Calculated properties

Within PET-OMAD-S (machine-learned potential), trigonal PdCu5Sn6 intermetallic in P-3m1 is found to have a polycrystalline shear modulus in the Voigt-Reuss-Hill approximation of 34.53 GPa, an E_Hill of 91.66 GPa, a C11 of 121.8 GPa, a C12 of 75.92 GPa, a C13 of 63.00 GPa and a C33 of 149.1 GPa. Within GGA-PBEsol, a nanosheet of ordered Cd0.5Hg0.5Br2 is found to have a ΔHf of -0.78 eV atom⁻¹. simple cubic Ge in Pm-3m was studied in MS2, where its atomic volume equals 18.8 Å³ per atom. Experiment gives Ge (Fd-3m) a volume of 22.64 Å³/atom (298 K, diffraction). orthorhombic silver aluminum vanadium oxide Ag4AlVO6 in F222 (under uniaxial strain of +1% in the [010] direction) was studied in GGA-PBE, where its computed lowest direct band-gap energy E_dir equals 0.200 eV. trigonal ordered HfS0.25Se1.75 in P3m1 (+2% isotropic strain within the (0001) plane) was studied in r²SCAN, where its computed band-gap energy equals 0.90 eV. tetragonal IrCu2 intermetallic in I4/mmm was studied in MACE-MPA-0 (machine-learned potential), where its atomic volume equals 12.9 Å³ per atom. Within PET-OMat-S (machine-learned potential), Pt6GeSi2 in P-6 is found to have a ΔHf of -0.54 eV atom⁻¹. cubic tantalum nitride TaN in Fm-3m (constrained to the ZrN lattice) was studied in DFT-LDA, where its incompressibility equals 196 GPa. Measurements on unstrained TaN (phase not stated) find a bulk modulus of 288 GPa. Within r²SCAN, W2IrPt in Pmm2 (-0.75% biaxial strain in the (100) plane) is found to have an atomic volume of 15.0 Å³ per atom. monoclinic Fe3CoNi8 intermetallic in P2/m (under uniaxial strain of +1.5% in the [001] direction) was studied in GGA-PBE, where its magnetic moment per atom equals 1.27 Bohr magnetons per atom. tetragonal yttrium scandium aluminum nitride YScAlN3 in I4mm was studied in GGA-PBEsol, where its atomic volume equals 11.7 Å³ per atom. Within GGA-PBE, trigonal barium lead manganese oxide Ba3PbMn4O12 in P-3m1 (remark: not the ground state) is found to have a ΔHf of -2.00 eV atom⁻¹. Within HSE06@PBE, tetragonal SiWO5 in I4mm is found to have a computed band-gap energy of 3.51 eV. Within SevenNet-l3i5 (machine-learned potential), GaAlO3 in R3c (+1.5% uniaxial strain along [0001]) is found to have a ΔE vs. the undeformed cell of 2.159 meV/atom and a uniaxial stress (tension positive) of 4.937 GPa. Within GGA-PBEsol, monoclinic scandium indium aluminum nitride Sc3InAl2N6 in Cm (+0.75% isotropic strain within the (001) plane) is found to have an average electron effective mass of 0.49 m_0. Within DFT-LDA, tetragonal tin magnesium oxide SnMgO2 in P4/nmm (remark: doubtful: it includes the strain energy of another functional's geometry) is found to have a ΔHf of -1.98 eV atom⁻¹. orthorhombic ruthenium iridium niobium oxide RuIr2NbO8 in Cmm2 (-0.5% isotropic strain within the (001) plane) was studied in SevenNet-l3i5 (machine-learned potential), where its atomic volume equals 11.2 Å³ per atom. tetragonal gallium aluminum arsenide GaAl2As3 in I-4m2 was studied in GGA-PBEsol, where its hole effective mass mh* harmonically averaged over directions equals 0.180 m_0, its polycrystalline shear modulus in the Voigt-Reuss-Hill approximation equals 40.59 GPa, its E_Hill equals 102.4 GPa, its ν (Hill average) equals 0.261 and its Vickers hardness HV from an empirical formula equals 6.129 GPa. CuPt-type In0.5Ga0.5As (+3% isotropic strain within the (0001) plane) was studied in GGA-PBEsol, where its lowest q = 0 optical phonon frequency ν_opt (minus sign if imaginary) equals 48.71 cm^-1. Within GGA-PBE, In3GaN4 in P63mc is found to have a ΔHf of -0.03 eV atom⁻¹. rhombohedral Sr2BN2I in R-3m was studied in PET-OMAD-S (machine-learned potential), where its lowest q = 0 optical phonon frequency ν_opt (minus sign if imaginary) equals 43.34 cm^-1. cubic niobium phosphide NbP in F-43m was studied in GGA-PBE, where its atomic volume equals 21.7 Å³ per atom. Within DFT-LDA, cubic CsPbBr3 in Pm-3m is found to have a density ρ of 4.969 g/cm3, a nearest-neighbor distance averaged over all atoms of 3.133 Å, a unit-cell edge length a of 5.786 Å and a smallest separation between any lead atom and another atom of 2.893 Å. When it is measured, a = 5.874 Å (cubic perovskite). When CsPbBr3 (orthorhombic, Pnma) is measured, the density is 4.87 g/cm³ (300 K). Within GGA-PBEsol, Ta2Si3C5 in R3m is found to have a N(E) within ~0.2 eV of EF of 0.458 states/eV per atom.